First-principles data

Cs2NaAuCl6 [I4/mmm] | PBE+D3(BJ) | volume: 30.7 Å^3/atom
TlBiSeTe [R3m] | DFT (r2SCAN) | volume: 32.8 Å^3/atom
CrMo<sub>3</sub>N<sub>4</sub> [C2/m], +1.5% uniaxial strain along [0001] | DFT-PBEsol | volume: 9.4 Å^3/atom
PtPb [P63/mmc] | LAK | volume: 24.3 Å^3/atom; vs experiment: volume = 21.49 Å³/atom (diffraction)
SnHgK<sub>2</sub>Cl<sub>6</sub> [P4/mmm] | MACE-MPA-0 (machine-learned potential) | volume: 32.2 Å^3/atom
α-trisilicon tetranitride, +1.6% biaxial strain in the (0001) plane | GFN1-xTB (tight binding) | volume: 11.7 Å^3/atom; vs experiment: unstrained Si3N4 (P31c): volume = 10.49 Å³/atom (diffraction)
ordered Ga<sub>0.25</sub>Al<sub>0.75</sub>N [Pm] | PET-OMAD-S (machine-learned potential) | volume: 10.7 Å^3/atom
cesium hexafluorotitanate(IV) [P-3m1] | LDA+U | volume: 16.5 Å^3/atom; vs experiment: volume = 18.59 Å³/atom (295 K, diffraction)
rutile tin(IV) oxide [P4<sub>2</sub>/mnm], +2% biaxial strain in the (001) plane | DFT-PBEsol | volume: 12.5 Å^3/atom; vs experiment: unstrained SnO2 (P42/mnm): volume = 11.91 Å³/atom (diffraction)
NbSiC2 [P3m1], -1% biaxial strain in the (0001) plane | DFT (r2SCAN) | volume: 12.1 Å^3/atom
WC-type molybdenum monophosphide | AM05 | volume: 14.0 Å^3/atom; vs experiment: volume = 14.35 Å³/atom (diffraction)
fluorite-type scandium(II) hydride [Fm-3m] | PET-OMat-S (machine-learned potential) | volume: 9.1 Å^3/atom; vs experiment: volume = 9.12 Å³/atom (diffraction)